First-principles data

PET-OMat-S+D3(BJ) (machine-learned potential) predicts that trigonal Hg₃Zn₃S₄Se₂ (space group P3m1) (-0.75% uniaxial strain along [11-20]) has an energy difference ΔE with respect to the unstrained lattice of 0.221 meV/atom and an applied uniaxial stress (σ > 0 for tension) of -0.398 GPa.
GGA-PBEsol predicts that monoclinic KNaMnCl₆ (space group C2) (spins up-up-down) has a magnetic moment of 0.11 μB per atom.
GGA-PBEsol gives ZnSbAs (space group P3m1) (on the lattice of HgSbAs) a density of states N(E) averaged over approximately EF ± 0.2 eV of 0.393 states/eV per atom.
HSE predicts that In4Ga3AlP8 (space group P-4m2) has a calculated min. direct gap of 1.960 eV and a median optical excitation energy of 5.157 eV.
r²SCAN predicts that CuNi3Sn3 (space group Cm) has a ρ_calc of 8.500 g/cm³, an average nearest-neighbour interatomic distance of 2.517 Å, a lattice parameter a of 11.94 Å, a length of lattice vector b of 4.000 Å, a lattice parameter c of 5.122 Å and a β (conventional cell) of 107.9 degrees.
r²SCAN predicts that tetragonal LaYLu₂O₆ (space group P4/mmm) has an enthalpy of formation of -3.26 eV/atom.
PET-MAD-S 1.6 (machine-learned potential) predicts that tetragonal Ta₂Nb₅ (space group I4/mmm) (-1% biaxial strain in the (001) plane) has an energy difference ΔE with respect to the unstrained lattice of 1.162 meV/atom and a ⟨σ∥⟩ (tension positive) of -1.064 GPa.
PBEsol+DMFT predicts that hexagonal Mn₃CdGe₂ (space group P6/mmm) has a largest paramagnetic-state d-shell local moment at long times of 2.428 Bohr magnetons and a largest instantaneous d-shell moment m_inst of 2.861 Bohr magnetons.
DFT-LDA gives D019 MoCo3 (space group P63/mmc) a density of states N(E) averaged over approximately EF ± 0.2 eV of 1.057 states/eV per atom and a largest atomic spin magnetic moment of 0.001 Bohr magnetons.
GGA-PBEsol predicts that hexagonal Nb₄TiC₃ (space group P6₃/mmc) (at 4 GPa) has an average volume per atom of 12.7 A^3/atom.
r2SCAN+rVV10 predicts that tetragonal Ba₂FeTaO₆ (space group P4/mmm) (-0.8% biaxial strain in the (001) plane) (remark: not the ground state) has a magnetic moment of 0.47 μB per atom.
LAK gives trigonal In₄B₂P₅Sb (space group P3m1) (on the lattice of Ga4B2P5Sb) (remark: doubtful) a density of states N(E) averaged over approximately EF ± 0.4 eV of 0.107 states/eV per atom.
DFT-LDA predicts that tetragonal Nb₃W₄Mo (space group P4/mmm) has a reflectance R at λ = 589 nm of 55.17 %, a refractive index at 589 nm of 3.200, an imaginary part of the refractive index at 589 nm of 3.303, a refractive index at 193 nm of 1.005 and an imaginary part of the refractive index at 193 nm of 2.815.
r²SCAN gives Pb2SnSTeSe (space group Cm) an enthalpy of formation of -0.51 eV/atom.
HSE predicts that YAP (YAlO₃) (+1% biaxial strain in the (001) plane) has a lattice parameter a of 5.382 Å, a length of lattice vector b of 7.433 Å, a lattice parameter c of 5.130 Å, a ρ_calc of 5.305 g/cm³, an average nearest-neighbour interatomic distance of 1.976 Å and a minimum first-shell coordination distance d_min of Al of 1.907 Å. As measured, YAlO3 (perovskite, Pnma) has a = 3.68 Å (pseudocubic one-formula cell, on the paper's own axes). As measured, unstrained YAlO3 (perovskite, Pnma) has a density of 5.37 g/cm³ (single crystal).
MACE-MPA-0 (machine-learned potential) predicts that orthorhombic UGa (space group Cmmm) (started as Cmcm) has an average volume per atom of 19.9 A^3/atom. Experimentally, UGa (Cmcm) has a volume of 21.03 Å³/atom (diffraction).
r²SCAN gives ScAl2Ga2N5 (space group I-4m2) (-0.5% biaxial strain in the (001) plane) a calculated bandgap of 2.90 eV.
GGA-PBEsol gives tetragonal Ag₂CuSn₂ (space group I4/mmm) a calculated bandgap of 0.00 eV.
r²SCAN gives tetragonal AuCu₂GaS₄ (space group I4̄2m) (+1% biaxial strain in the (001) plane) a lattice parameter a of 5.453 Å, a lattice parameter c of 10.32 Å, a ρ_calc of 5.648 g/cm³, an average nearest-neighbour interatomic distance of 2.300 Å, a minimum first-shell coordination distance d_min of Ga of 2.287 Å and a maximum distance from Ga to its first-shell neighbors of 2.287 Å.
MS2 gives trigonal SnHf₂S₂Se₄ (space group P3m1) a calculated bandgap of 0.61 eV.
HSE gives orthorhombic Pt₂Ni₃CuAl₆ (space group Amm2) a density of states N(E) averaged over approximately EF ± 0.4 eV of 0.247 states/eV per atom.
r²SCAN gives monoclinic Y₂C₃N₆ (space group C2/m) (+2.4% biaxial strain in the (001) plane) an average volume per atom of 13.3 A^3/atom.
GGA-PBEsol gives rhombohedral LiNi₂IO₆ (space group R3) a magnetic moment of 0.00 μB per atom.
rVV10 predicts that monoclinic C₅H₅BO₄ (space group P2₁/c) (+1.2% biaxial strain in the (001) plane) has an average volume per atom of 9.7 A^3/atom. When unstrained C5H5BO4 (P21/c) is measured, the volume is 10.04 Å³/atom (100 K, diffraction).